First-principles data

NiAs-type CoAs by r²SCAN+rVV10 → B0 155 GPa [experiment: CoAs (MnP-type orthorhombic, Pnma): bulk modulus = 123 GPa (high-pressure diffraction)]
Hf5TaC4 (C2/m) by DFT-r2SCAN → B0 194 GPa
RuRh7 (Fm-3m) by DFT-r2SCAN → B0 290 GPa
Ca8La8Mn7Fe8TiO48 (P1) by r²SCAN+U → B0 186 GPa